Calculated properties

According to r2SCAN meta-GGA, orthorhombic ScInAlN3 (Imm2) has a conduction-band effective mass of 0.56 m_e.
According to MACE-MPA-0 (machine-learned potential), tetragonal ordered Ba0.5Sr0.5NbO3 (P4/mmm) has a cell volume per atom of 14 Å³ per atom.
At the DFT (PBE) level, monoclinic HfTi2GeO8 (Cm) shows an a of 10.68 Å, a lattice parameter b of 3.858 Å, a cell parameter along the c axis of 7.654 Å, a mass density of 5.366 g/cm³, a ⟨dNN⟩ of 1.943 Å and an angle between the a and c axes of the conventional cell of 111.3 degrees.
When unstrained CdSe (P63mc) is measured, a = 6.05 Å. When unstrained CdSe (wurtzite, P63mc) is measured, the density is 5.6738 g/cm³ (298 K, X-ray density). According to DFT (PBE), wurtzite CdSe (P63mc) ((0001) biaxial strain, ε = +2.4%) has an a of 4.493 Å, a cell parameter along the c axis of 7.018 Å, a mass density of 5.181 g/cm³, a ⟨dNN⟩ of 2.698 Å, a shortest Cd–X distance (X in the first shell) of 2.698 Å and a maximum first-shell bond length around cadmium of 2.718 Å.
At the DFT (PBEsol) level, monoclinic Ba2TeO5 (C2/c) (remark: doubtful) shows a directionally averaged hole effective mass (harmonic mean) of 3.133 m_e.
According to DFT (PBE), trigonal Hf3CN2 (P-3m1) (+1% uniaxial deformation along [0001]) has a density of states within about 0.2 eV of the Fermi energy of 0.260 states/eV per atom.
At the DFT (PBEsol) level, TiTa (Cmmm) (-1.5% uniaxial strain along [100]) shows a density of states within about 0.2 eV of the Fermi energy of 1.705 states/eV per atom, an avg. Fermi velocity vF of 3.645 10⁵ m/s, a strain energy of 0.886 meV/atom and a tension-positive uniaxial stress of -1.292 GPa.
According to DFT (PBEsol), tetragonal FeNiHgPb (P4mm) has a total magnetic moment per atom of 0.7 Bohr magnetons per atom.
According to MACE-MPA-0 (machine-learned potential), Hf2ZrSiO8 (P-4m2) has a cell volume per atom of 11 Å³ per atom.
At the Stillinger-Weber (force field) level, cubic ordered ZnS0.5Se0.5 (F-43m) shows a cell volume per atom of 21 Å³ per atom.
According to DFT (PBEsol), orthorhombic SrYCo4C4 (F222) ((001) biaxial strain, ε = -2%) has a density of states within about 0.2 eV of the Fermi energy of 0.698 states/eV per atom, a strain energy of 8.386 meV/atom and a direction-averaged in-plane stress σip (positive for tension) of -5.956 GPa.
In experiments on HfN (Fm-3m), the formation enthalpy is -88.24 kcal/mol (cubic). At the DFT-LDA level, rock-salt HfN (Fm-3m) shows a formation energy per atom of -2.2 eV atom⁻¹.
At the DFT (PBE) level, hexagonal Ta3Nb2VN6 (P-6) (+0.5% uniaxial deformation along [0001]) shows an a of 5.189 Å, a cell parameter along the c axis of 5.789 Å, a mass density of 10.62 g/cm³, a ⟨dNN⟩ of 2.076 Å, a shortest N–X distance (X in the first shell) of 2.035 Å and a maximum first-shell bond length around nitrogen of 2.178 Å.
Experimentally, GaAs (F-43m) has a volume of 22.59 Å³/atom (diffraction). At the PET-OMAD-S (machine-learned potential) level, wurtzite GaAs (P63mc) shows a cell volume per atom of 23 Å³ per atom.
According to DFT (PBE), Ba3SrNb2O9 (P-3m1) (-1.5% biaxial strain in the (0001) plane) has an out-of-plane strain normal to (0001) of 1.674 %.
At the rSCAN level, hexagonal AlP (P63/mmc) shows a density of states within about 0.2 eV of the Fermi energy of 0.101 states/eV per atom and an energy relative to zinc blende of 319.9 meV/atom.
At the GW (G0W0@LDA) level, orthorhombic ScTaO4 (Cmmm) shows a calculated Eg (direct) of 4.214 eV.
According to DFT (PBEsol), trigonal Zr4Al2CN (P-3m1) (-4.5% uniaxial deformation along [11-20]) has a strain averaged over the two transverse directions of 1.077 %.
At the PBE+D3 level, GaInAsSb (Pmm2) (+4.5% shear strain between [100] and [010]) shows a calculated energy gap of 0.0 eV.
At the DFT (PBEsol) level, rhombohedral ordered Mg0.5Zn0.5O (R-3m) (+2% uniaxial deformation along [1-100]) shows a strain energy of 2.628 meV/atom and a tension-positive uniaxial stress of 4.575 GPa.
According to PET-OMAD-S (machine-learned potential), trigonal ordered Hg0.5Zn0.5Te (P3m1) ((0001) biaxial strain, ε = +1.5%) has a strain energy of 3.402 meV/atom and a direction-averaged in-plane stress σip (positive for tension) of 1.154 GPa.
According to HSEsol, a sheet of MoWS4 (+4.5% uniaxial strain in its plane, at right angles to a shortest lattice vector) has a calculated Eg (direct) of 2.047 eV.
At the PET-OMAD-S+D3(BJ) (machine-learned potential) level, YSc3InN5 (Cm) (+2% biaxial strain in the (010) plane) shows a strain energy of 11.75 meV/atom and a direction-averaged in-plane stress σip (positive for tension) of 7.887 GPa.
At the DFT (PBEsol) level, tetragonal ZnSnS2 (P4mm) (remark: doubtful: it includes the strain energy of another functional's geometry) shows a formation energy per atom of -0.4 eV atom⁻¹.